Simulation summary

When K₂AgVS₄ (Fddd, #70) is calculated with hybrid DFT (HSE06), the calculated electronic band gap is 2.4 eV.

When KCu3S2 (C2/m) (on the r2SCAN structure) is calculated with hybrid DFT (HSE06), the calculated electronic band gap is 1.5 eV. In experiments on it, the band gap is 1.46 eV (powder, UV-vis absorption).

When alpha-KLuW is calculated with r2SCAN+rVV10, the calculated electronic band gap is 4.0 eV.

We ran hybrid DFT (HSE06) on tetragonal lanthanum oxide chloride (P4/nmm, #129) (at the r2SCAN geometry) and found that its calculated electronic band gap is 5.7 eV.

When dolomite CaMg(CO3)2 (R-3) is calculated with HSEsol, the calculated electronic band gap is 7.2 eV.

When YNiSb (F4̄3m, #216) (at the r2SCAN geometry) is calculated with PBE0, the calculated electronic band gap is 1.0 eV.

When Ba₃ThSe₇ (Imm2, #44) (geometry from r2SCAN plus rVV10 nonlocal correlation) is calculated with r2SCANh, the calculated electronic band gap is 1.8 eV.

We ran HSEsol on spinel LiTi₂O₄ and found that its calculated electronic band gap is 0.3 eV.

We ran DFT (r2SCAN) on rutile GeO2 (P42/mnm) and found that its calculated electronic band gap is 2.5 eV. Experiment gives it a band gap of 4.6 eV (rutile).

When corundum-type vanadium trioxide is calculated with r2SCAN0, the calculated electronic band gap is 3.4 eV. Experiment gives V2O3 (monoclinic, antiferromagnetic insulator, C2/c) a band gap of 0.75 eV (single crystal, optical conductivity).

We ran an optimally tuned hybrid with spin-orbit coupling on orpiment (As2S3) (P21/c) (on the r2SCAN+rVV10 structure) and found that its calculated electronic band gap is 2.9 eV. Experimentally, it has a band gap of 2.5 eV (monoclinic).

We ran r2SCAN+rVV10 on K₂O₂ (dipotassium peroxide) (Cmce, #64) and found that its calculated electronic band gap is 2.9 eV.

We ran G0W0@HSE06 on Li₂SO₄·H₂O (P2₁, #4) (at the r2SCAN geometry) and found that its calculated electronic band gap is 10.2 eV.

We ran r2SCANh on Ba3Zr2S7 (P42/mnm) (on the r2SCAN+rVV10 structure) and found that its calculated electronic band gap is 1.6 eV. When it is measured, the band gap is 1.28 eV (single crystal, 295 K, photoluminescence peak).

When half-Heusler TiPtSn (F4̄3m, #216) is calculated with r2SCANh, the calculated electronic band gap is 1.5 eV.

When sillenite bismuth silicon oxide (at the r2SCAN geometry) is calculated with G0W0@r2SCAN, the calculated electronic band gap is 3.8 eV. Experimentally, Bi12SiO20 (I23) has a band gap of 3.16 eV (powder, diffuse reflectance UV-vis absorption edge).